Simulation summary

PBEsol+DMFT run on Nb2SnReSe8 [Cm, #8] finished: maximum PM-phase persistent d-shell moment = 0.172 μB, highest instantaneous on-site magnetic moment of the d electrons = 1.704 μB, quasiparticle mass enhancement = 1.097
optPBE-vdW run on CaRhF6 [R-3, #148] finished: density of states N(E) averaged over approximately EF ± 0.2 eV = 0.910 states/eV per atom, spin polarization near the Fermi level = -98.07 %, largest single-site spin moment (m_max) = 0.673 μB
DFT (PBEsol) run on Ti2Si3C5 [I-4m2, #119] finished: average volume per atom = 11.3 Å^3/atom
r2SCAN+SOC run on Ti5IrGa2 [I4/mmm, #139] finished: average volume per atom = 15.5 Å^3/atom
r2SCAN+D3(BJ) run on C19H14F6N2 [P-1, #2] (remark: doubtful: the cell isn't fully relaxed) finished: average volume per atom = 10.0 Å^3/atom [lab value: volume = 10.38 Å³/atom (90 K, diffraction)]
DFT (r2SCAN) run on Y2AuIr [Fm-3m] finished: average volume per atom = 21.4 Å^3/atom
hybrid DFT (HSE06) run on CaCu6Ga2 [P4/mmm, #123] finished: average volume per atom = 15.5 Å^3/atom
v2-sregTM run on TaPt2Se3Te3 [P3m1, #156] finished: density of states N(E) averaged over approximately EF ± 0.2 eV = 0.444 states/eV per atom